First-principles data

AgRa<sub>2</sub>F<sub>6</sub> in Cmce was studied in r²SCAN, where its net magnetic moment μ equals 0.11 Bohr magnetons per atom.
Within r²SCAN, Ni<sub>5</sub>Cr<sub>3</sub> in Cmmm is found to have a net magnetic moment μ of 0.55 Bohr magnetons per atom.
Measurements on Mn2Y2O7 (Fd-3m) find a saturation moment per atom of 0.4818 μB (powder, 5 K, magnetization versus field). Within r²SCAN+U, Mn<sub>2</sub>Y<sub>2</sub>O<sub>7</sub> in Fd-3m is found to have a net magnetic moment μ of 0.55 Bohr magnetons per atom.
Within r²SCAN, KLi4Zn3F12 in Im-3 is found to have a net magnetic moment μ of 0.05 Bohr magnetons per atom.
AgNpBr5 in C2/c was studied in r²SCAN+U, where its net magnetic moment μ equals 0.00 Bohr magnetons per atom.
MnNa<sub>2</sub>GeSe<sub>4</sub> in I-4 was studied in r²SCAN+rVV10, where its net magnetic moment μ equals 0.00 Bohr magnetons per atom.
VGe in P2<sub>1</sub>3 was studied in r²SCAN, where its net magnetic moment μ equals 0.00 Bohr magnetons per atom.
Within r²SCAN, CuGd<sub>3</sub>O<sub>6</sub> in P-1 is found to have a net magnetic moment μ of 0.00 Bohr magnetons per atom.
RbFePdF6 in P312 was studied in r²SCAN+U, where its net magnetic moment μ equals 0.33 Bohr magnetons per atom.
K2PbUSe4 in P2/m was studied in r²SCAN+rVV10, where its net magnetic moment μ equals 0.00 Bohr magnetons per atom.
Bi<sub>6</sub>PbO<sub>12</sub> in R-3 was studied in r²SCAN, where its net magnetic moment μ equals 0.10 Bohr magnetons per atom.
Within r²SCAN, YbPbF<sub>7</sub> in P2<sub>1</sub> is found to have a net magnetic moment μ of 0.11 Bohr magnetons per atom.
CuBiTeO<sub>6</sub> in P2/c was studied in r²SCAN, where its net magnetic moment μ equals 0.00 Bohr magnetons per atom.
C<sub>14</sub>H<sub>8</sub>Cu<sub>2</sub>N<sub>14</sub> in P2<sub>1</sub>/c was studied in r²SCAN+rVV10, where its net magnetic moment μ equals 0.00 Bohr magnetons per atom.
Within r²SCAN+rVV10, GdNa<sub>2</sub>KI<sub>6</sub> in C2 is found to have a net magnetic moment μ of 0.70 Bohr magnetons per atom.
PtCuLi<sub>2</sub>O<sub>4</sub> in P2/m was studied in r²SCAN+U, where its net magnetic moment μ equals 0.00 Bohr magnetons per atom.